Pb₃Se₂Te(010) surface (C2/c), 19.8 Å film
functional: HSE06 hybrid DFT
conduction band minimum below the vacuum level: 4.13 eV

matlockite-type BaFI (P4/nmm), point defect S_I, 1 in 8
functional: revPBE
net magnetic moment of the simulation cell (spin only): 1 Bohr magnetons
highest spin magnetic moment among all atomic sites: 0.833 Bohr magnetons

L10 NiPt(110) surface (P4/mmm), 7.6 Å film
functional: DFT (PBEsol)
density of states within about 0.2 eV of the Fermi energy: 1.597 states/eV per atom
spin polarization near the Fermi level: -50.04 %
highest spin magnetic moment among all atomic sites: 0.803 Bohr magnetons

ordered W₀.₅Mo₀.₅Se₂, point defect Sb_Se (next to 2 Mo and 1 W) in a sheet, 1 in 24
functional: r2SCAN meta-GGA
work function: 5.30 eV

intermetallic Au₃Cu₅Sn₈ (P2/m), point defect Ga_Sn (site 3 of 4), 6.25% Ga
functional: r2SCAN meta-GGA
unit-cell edge length a: 5.216 Å
b lattice parameter: 4.188 Å
cell parameter along the c axis: 14.59 Å
average nearest-neighbor distance at the 6-coordinate dopant site: 2.685 Å
volumetric strain based on volume per atom: -1.216 %

BeTiCTe (R3m), neutral Te vacancy, 28-atom cell
functional: RPBE
density of states within about 0.4 eV of the Fermi energy: 0.447 states/eV per atom

AsP (Cmc21)
functional: DFT-LDA
remark: doubtful: it includes the strain energy of another functional's geometry
formation enthalpy: 0.07 eV/atom

intermetallic IrInBi (F-43m), point defect Sb_Bi, 1 in 8
functional: SevenNet-l3i5 (machine-learned potential)
substitution energy: -0.47 eV

scheelite-type RbTcO₄
functional: PET-OMat-S (machine-learned potential)
mean atomic volume: 19.9 Å3/atom
experiment: volume = 18.70 Å³/atom (diffraction)

indium aluminum gallium oxide (In₂AlGaO₆) (R3), neutral point defect In_Ga, 40-atom cell
functional: DFT (PBE)
average displacement of first-nearest-neighbor atoms away from the defect site: 0.110 Å
maximum host-atom displacement: 0.159 Å

intermetallic Li₄Mg₈Ga₃Ag (Pm-3m)
functional: PET-MAD-S 1.6 (machine-learned potential)
modulus of rigidity (Hill average): 33.12 GPa
isotropic Young's modulus in the Voigt–Reuss–Hill (VRH) scheme: 78.80 GPa
highest phonon frequency at q = 0 for the cell used in the calculation: 362.1 1/cm
ΔE_mix vs. Fm-3m LiMg₂Ag and Fm-3m LiMg₂Ga: -12.26 meV atom⁻¹
Poisson's ratio ν_H in the Hill approximation: 0.190
longitudinal wave velocity of the polycrystalline aggregate: 5.271 km/s

cesium cadmium mercury bromide (Cs₂CdHgBr₆) (Fm-3m)
functional: PBE+D3(BJ)
mean atomic volume: 34.7 Å3/atom

GeBiSbTe₄ (R3m)
functional: r2SCAN+rVV10
remark: doubtful: it includes the strain energy of another functional's geometry
formation enthalpy: -0.14 eV/atom

In2Te3 (Immm), neutral Te vacancy (site 4 of 4), 30-atom cell, In-rich
functional: DFT (PBEsol)
remark: doubtful: it includes the strain energy of another functional's geometry
formation energy E_f: -0.41 eV

ordered Si₀.₅Ge₀.₁₂₅Sn₀.₃₇₅ (P2)
functional: DFT (PBEsol)
formation enthalpy: 0.13 eV/atom

Ti2Si3Ge (C2)
functional: optB88-vdW
density of states within about 0.2 eV of the Fermi energy: 0.377 states/eV per atom

L12 Zr₃Al(111) surface, 7.6 Å film
functional: MACE-MPA-0 (machine-learned potential)
surface energy γ: 1.54 J/m2

GeSi3 (P3m1)
functional: DFT (PBE)
unit-cell edge length a: 3.923 Å
cell parameter along the c axis: 19.16 Å

lithium silver oxide (LiAgO) (P-42m), neutral point defect Va_O (next to 2 Ag and 2 Li), 24-atom cell
functional: DFT (PBE)
average displacement of first-nearest-neighbor atoms away from the defect site: -0.077 Å
maximum host-atom displacement: 0.205 Å

ilmenite MgSnO₃(0001) surface, 14.1 Å film
functional: DFT-LDA
conduction band minimum below the vacuum level: 3.16 eV

MnC₂O₆ (P2₁/c), two-dimensional (2D) nanosheet, 2 layers
functional: PBE+D3(BJ)
magnetization M: 0.33 μ_B/atom

RuNiSi4 (P4/mmm), (101) surface, 12.7 Å film
functional: DFT (PBEsol)
nearest-neighbor distance averaged over all atoms: 2.308 Å
slab thickness between the outermost nuclei: 10.75 Å
minimum distance between any two atoms: 2.259 Å

Ag2NiSn (Pmn21), (100) surface, 4.6 Å film
functional: vdW-DF-C09
work function: 4.39 eV

intermetallic CoNi₂Al₃(10-10) surface (P-3m1), 10.5 Å film
functional: r2SCAN+rVV10
work function: 4.52 eV

rucklidgeite (PbBi₂Te₄), neutral point defect Cuᵢ, 28-atom cell
functional: vdW-DF-C09
calculated largest eigenvalue gap in the neighborhood of the Fermi level: 0.510 eV
calculated E_LUMO − E_HOMO: 0.000 eV
experiment: PbBi2Te4 (R-3m): band gap = 0.23 eV (an indirect gap, at 17 K, by angle-resolved photoemission, on a single crystal)

Rb₂Al₂As₂O₇ (Imm2)
functional: MACE-MPA-0 (machine-learned potential)
mean atomic volume: 18.7 Å3/atom

wurtzite InP(10-10) surface (P6₃mc), 3.6 Å film
functional: PET-OMAD-S (machine-learned potential)
surface energy γ: 0.52 J/m2
experiment: InP (F-43m): surface energy = 0.86 J/m² ((110) face, fracture surface energy)

L10 NiCu (P4/mmm)
functional: DFT (PBEsol)
formation enthalpy: 0.05 eV/atom

cubic CdTe (F-43m)
functional: HSE06@PBE
calculated bandgap: 1.56 eV
experiment: band gap = 1.5 eV (zinc blende)

GeC₂Si₃N₈ (Pm)
functional: DFT (PBEsol)
hole effective mass m_h* harmonically averaged over directions: 1.079 m0

ordered In₀.₈Ga₀.₂Sb (I-4m2)
functional: MACE-MPA-0 (machine-learned potential)
formation enthalpy: -0.12 eV/atom

intermetallic Li₂PdIn(110) surface (F-43m), 8.9 Å film
functional: DFT-LDA
density of states within about 0.2 eV of the Fermi energy: 0.480 states/eV per atom